Simulation summary

r²SCAN run on AlTlKF5 (space group #38) finished: magnetic moment = 0.0 μB/atom
r²SCAN+rVV10 run on VLiF3 (space group #30) finished: magnetic moment = 0.0 μB/atom
HSE run on Ni3P4S2 (space group P21/c) finished: calculated band gap = 2.1 eV
r²SCAN+rVV10 run on Rb2W3Mo3S6 (space group P-6) finished: volume = 22 Å³/atom
r²SCAN run on HgPd3Sr2 (space group #166) finished: shear modulus = 29 GPa, Young's modulus = 78 GPa
r²SCAN run on RbCsO (space group #216) finished: formation energy = -1.0 eV/atom
GGA-PBE run on Al5Ba2 (space group #63) finished: magnetic moment = 0.0 μB/atom
r²SCAN+D4 run on P4O6 (space group #11) finished: density = 2.42 g/cm³, energy above competing phases = 193 meV/atom [measured: density = 2.14 g/cm³]
r²SCAN+rVV10 run on CrReO5 (space group C2/c) finished: formation energy = -1.8 eV/atom
r²SCAN run on ZrN (space group P63/mmc), no spin finished: bulk modulus = 256 GPa [measured: ZrN (Fm-3m): bulk modulus = 248 GPa]
r²SCAN run on Zn2CuCa2P3 (space group #194) finished: density = 4.07 g/cm³, energy above competing phases = -1 meV/atom, cohesive energy = 3.55 eV/atom
r²SCAN+U run on Mn2CuF6 (space group #12) finished: volume = 12 Å³/atom
HSE run on KAs2BrCl6 (space group #63) finished: calculated band gap = 3.6 eV
r²SCAN run on Ni5Sb (space group #12) (remark: the magnetic order is undecided) finished: magnetic moment = 0.0 μB/atom
DD-RSH-CAM run on NaCaBe2F7 (space group Pna21) finished: calculated band gap = 14.8 eV
HSE run on UCuCa2O6 (space group #10) finished: band gap by HSE06 = 1.61 eV
r²SCAN+U run on CoNiLi3O5 (space group #2) finished: density = 4.59 g/cm³, energy above competing phases = 10 meV/atom
HSE run on SnZn2GeN4 (space group #111) finished: calculated least direct gap = 1.82 eV
GGA-PBE run on TmN (space group #225) (remark: 4f moments left out) finished: magnetic moment = 0.0 μB/atom
DD-r²SCANH with spin-orbit coupling run on ThBaO3 (space group #167) finished: calculated band gap = 5.8 eV
r²SCAN run on Pr10Si6O20CN6 (space group #2) finished: formation energy = -3.0 eV/atom
r²SCAN run on WCu3O6 (space group #1) finished: volume = 12 Å³/atom [measured: WCu3O6 (Pa-3): volume = 11.75 Å³/atom (diffraction)]
r²SCAN run on Cd2MnS3 (space group Cm) finished: calculated band gap = 1.9 eV
HSEsol run on PdK2Br2Cl4 (space group #139) finished: formation energy = -1.2 eV/atom